According to HSE06, CdZn3SeTe3 in R3m has a calculated smallest direct gap of 1.805 eV.
According to vdW-DF3-opt2, Al₂PdRu in P4/mmm has a density of states within about 0.4 eV of the Fermi level of 0.273 states/eV per atom.
At the SG4 level, ScGa in P21/m shows a volume of 19.4 Å³/atom. Experiment gives ScGa (Cmcm) a volume of 19.98 Å³/atom (diffraction).
According to HSE06, AgInSn in Cm (remark: doubtful: it includes the strain energy of another functional's geometry) has a formation energy of 0.09 eV/atom.